DFT results

In experiments on unstrained ZnSnAs2 (I-42d), the density is 5.53 g/cm³ (298 K, pycnometry). In experiments on unstrained ZnSnAs2 (chalcopyrite, I-42d), a = 5.851, c = 11.704 Å (298 K). With HSE06, we obtain for chalcopyrite ZnSnAs2 [I-42d] (-2.4% uniaxial strain along [001]) a cell length a of 5.932 Å, a c of 11.51 Å, a density ρ of 5.476 g/cm3, an average nearest-neighbour interatomic distance of 2.512 Å, a minimum first-shell coordination distance d$_{min}$ of As of 2.479 Å and a maximum distance from As to its first-shell neighbors of 2.611 Å.
Experimentally, ZrSi2 (Cmcm) has a = 3.697, b = 14.74, c = 3.666 Å (powder, Debye-Scherrer X-ray diffraction, on the paper's own axes). Experimentally, unstrained ZrSi2 (C49, Cmcm) has a density of 4.91 g/cm³ (calculated from X-ray cell). Calculations on C49 zirconium disilicide (ε_[100] = -1.5%, uniaxial) with r²SCAN yield a cell length a of 3.633 Å, a cell parameter along the b axis of 14.94 Å, a c of 3.679 Å, a density ρ of 4.904 g/cm3, an average nearest-neighbour interatomic distance of 2.562 Å and a minimum first-shell coordination distance d$_{min}$ of Si of 2.388 Å.
Calculations on La2CoGaSb [P4/mmm] with r²SCAN yield a cell length a of 5.282 Å, a c of 4.586 Å, a density ρ of 6.854 g/cm3 and an average nearest-neighbour interatomic distance of 2.673 Å.
With r²SCAN, we obtain for orthorhombic AlRu$_{2}$Sc$_{2}$ [Immm, orthorhombic] (+0.8% (001) biaxial strain) a cell length a of 4.079 Å, a cell parameter along the b axis of 5.620 Å, a c of 7.723 Å, a density ρ of 5.984 g/cm3, an average nearest-neighbour interatomic distance of 2.616 Å and a minimum first-shell coordination distance d$_{min}$ of Al of 2.561 Å.